Calculated properties

RuMnScSi2 [I-4m2] | HSE06 | calculated E_gap 0.0 eV
Ba2EuCu6Al3 [C2/m] | HSE06 | volume 23 Å^3/atom
Al2CoPt2Pd4 [Cm] | EAM (force field) (remark: doubtful: it relaxed to a cell whose proportions differ from the given one's by over 8%) | bulk modulus B0 200 GPa
Mo3TiS2Te6 [P3m1], neutral S monovacancy (V_S) (site 1 of 2), 36-atom cell, from the pure elements | HSE06 (remark: doubtful: it includes the strain energy of another functional's geometry) | formation energy 2.9 eV
CsCrVCl6 [P312], (11-20) surface, 9.3 Å film | r²SCAN | highest spin moment of any atom 3.151 μB
Sn2ZnLu, (100) film, about 8 Å thick | PBEsol (remark: doubtful) | DOS within ~0.2 eV of EF 0.621 states/eV per atom
Hg4Cd2Se3Te3 [Cm], neutral Hg monovacancy (V_Hg) (next to 1 Se and 3 Te), 36-atom cell, from the pure elements | PET-MAD-S 1.6 (machine-learned potential) | formation energy 1.5 eV
NiFe [I41/amd], (001) surface, 12.4 Å film | r²SCAN | highest spin moment of any atom 3.296 μB
(0001)-oriented Au3Pd3Mg surface [P63/m], 9.3 Å film | vdW-DF3-opt2 | DOS within ~0.2 eV of EF 0.276 states/eV per atom
Au3CuRb4O8 [Cm] | PBEsol (remark: doubtful: two programs disagree under PBEsol) | calculated E_gap 0.8 eV
CrTi5Si2 [P-4m2] | r²SCAN | calculated E_gap 0.0 eV
V2Te3 [C2/m], sheet, 2 layers | r2SCAN+D3(BJ) | DOS within ~0.2 eV of EF 0.550 states/eV per atom
Hf2PbBaO6 [Amm2], neutral O monovacancy (V_O) (2-fold site), 30-atom cell | PBEsol | calculated largest eigenvalue gap in the neighborhood of the Fermi level 1.447 eV | calculated E_LUMO − E_HOMO 0.893 eV
A15 PtV3 [Pm-3n], Fe at the Pt position (Fe_Pt), 1 in 8 | LDA (remark: doubtful: it includes the strain energy of another functional's geometry) | substitution energy 0.7 eV
AlFe [Pm-3m] | MS0 | DOS within ~0.4 eV of EF 1.052 states/eV per atom | degree of spin polarisation around EF -66.74 % | highest spin moment of any atom 0.571 μB [experiment: ordered moment = 0 μB (for Fe)]
Cu8Ru3 [C2/m], Mn at the Ru position (Mn_Ru) (next to 11 Cu and 1 Ru), 1 in 9 | PBEsol | DOS within ~0.4 eV of EF 0.933 states/eV per atom | degree of spin polarisation around EF 4.15 % | total spin moment per cell 3.272 μB | highest spin moment of any atom 3.300 μB
Rh3BSn [I4/mcm], Sb at the Sn position (Sb_Sn), 1 in 6 | PBEsol | substitution energy 0.4 eV
Bi2S3O12 [C2/c], Sb substituting for Bi, 1 in 4 | mBEEF (remark: doubtful: it includes the strain energy of another functional's geometry) | substitution energy 0.6 eV
(010)-oriented ZnPtSr surface [Pnma], 8.9 Å film | AM05 | E_vac − EF 2.5 eV
AgAlS2 [P3m1] | HSE06 | calculated largest eigenvalue gap in the neighborhood of the Fermi level 2.841 eV | calculated E_LUMO − E_HOMO 2.841 eV [experiment: AgAlS2 (chalcopyrite, I-42d): band gap = 3.13 eV]
Bi2Ni4Zr3Sb2 [Fmm2], Lu at the Zr position (Lu_Zr) (site 2 of 2), 1 in 9 | HSE06 | calculated largest eigenvalue gap in the neighborhood of the Fermi level 0.413 eV | calculated E_LUMO − E_HOMO 0.000 eV
Ga6P5Sb [Cm], (010) surface, 17.6 Å film | PBEsol | calculated E_gap 0.3 eV
Ga5Al2As5Sb2 [Cm], neutral Sb vacancy (next to 4 Ga), 42-atom cell | r²SCAN | mean outward displacement of first-shell atoms from the defect site -0.295 Å | maximum host-atom displacement 0.791 Å
(100)-oriented InSbTe4 surface [C2/m], 11.1 Å film | PET-OMAD-S (machine-learned potential) | γ_surf 0.2 J/m²
(100)-oriented KBH4 surface [P42/nmc], 7.0 Å film | LDA | calculated Eg (direct) 4.947 eV
SnGe2SiS8 [P2] | PET-OMat-S (machine-learned potential) | Debye temperature derived from elastic moduli 237.4 K
Cu10RuCo [Cm] | PET-OMat-S (machine-learned potential) | modulus of rigidity (Hill average) 54.68 GPa | Hill Young's modulus EH 146.6 GPa | maximum zone-centre phonon frequency ω_max of the modelled cell 261.1 1/cm | E_mix (ref. CoCu5 and RuCu5, both Amm2) 6.930 meV atom⁻¹ | Hill-averaged Poisson ratio 0.340 | vL (polycrystal) 4.956 km s⁻¹
(100)-oriented RuCs2O2Cl4 surface [I4/mmm], 14.5 Å film | r²SCAN | calculated Eg (direct) 1.435 eV
Ba3Al5 [P63/mmc], Ge substituting for Al (3-fold site), 1 in 20 | rVV10 | DOS within ~0.4 eV of EF 0.484 states/eV per atom
(100)-oriented CdAs2 surface [Pna21], 10.3 Å film | HISS | calculated E_gap 1.9 eV [experiment: bulk CdAs2 (I4122): band gap = 1.0 eV (298 K)]
In2Ba2O5 [C2/m] | HSE06 | calculated E_gap 3.2 eV [experiment: In2Ba2O5 (Ima2): optical gap = 2.94 eV (at an unstated temperature, by diffuse reflectance spectroscopy, on a polycrystal)]
SnZnSSe [P3m1], sheet, 1 layer | HISS (remark: doubtful) | electron effective mass m* 0.57 m₀